## beta-CdH2O2
rev-vdW-DF2 results
computed energy gap: 1.61 eV
experimental value: CdH2O2 (P-3m1): band gap = 4.45 eV (nanostructure, 40 nm, optical absorption)